Calculated properties

Q: What does DFT (PBEsol) give for orthorhombic MgGeN2 (Pna21)?
A: The calculated band gap is 2.76 eV.
In the lab, MgGeN2 (Pna21) shows a band gap of 4.28 eV (film, optical transmittance).

Q: What does hybrid DFT (HSE06) give for CuGaPCl (R3m)?
A: The calculated smallest direct gap is 2.551 eV.

Task: estimate the DFT (PBEsol) result for a (10-10)-cut slab of tantalum hemicarbide (about 11 Å thick).
Answer: lattice constant a 3.097 Å, lattice constant b 4.924 Å, mean distance to the nearest neighbour 2.144 Å and height between the outermost atoms 9.370 Å

Task: estimate the DFT-LDA result for InMnPCl (R3m).
Answer: net magnetic moment 0.76 μB/atom

Q: What does hybrid DFT (HSE06) give for rutile germanium oxide (P4_2/mnm)?
A: The calculated band gap is 3.43 eV.
Experiment gives GeO2 (P42/mnm) a band gap of 4.68 eV (rutile).

Q: What does DFT (PBEsol) give for neutral antisite Hf on the Co sublattice (6-fold site) in Hf4Co7Ge6 (Im-3m) (34-atom cell)?
A: The density of states within about 0.4 eV of the Fermi level is 0.509 states/eV per atom.

Q: What does PET-OMat-S (machine-learned potential) give for neutral antisite Si on the Ti sublattice (site 2 of 2) in ordered TiSi0.5Ge0.5 (Pmmm) (32-atom cell, from the pure elements)?
A: The formation energy is 1.65 eV.

Task: estimate the DFT (PBEsol) result for ordered Cd0.5Zn0.5WO4 (P2).
Answer: bulk modulus 139 GPa

Task: estimate the DFT (r2SCAN) result for PtPdGe2(100) (Pmn2_1) (7.4 Å film) (remark: doubtful: it includes the strain energy of another functional's geometry).
Answer: surface energy 1.26 J/m2

Q: What does MACE-MPA-0 (machine-learned potential) give for HfTaNbC3 (I4mm)?
A: The volume is 11.7 Å³/atom.

Task: estimate the optB88-vdW result for a (0001)-cut slab of copper (about 14 Å thick).
Answer: density of states within about 0.2 eV of the Fermi level 0.320 states/eV per atom

Q: What does DFT (PBEsol) give for ordered NiPtGe0.5Si1.5 (Pm)?
A: The density of states within about 0.4 eV of the Fermi level is 0.316 states/eV per atom.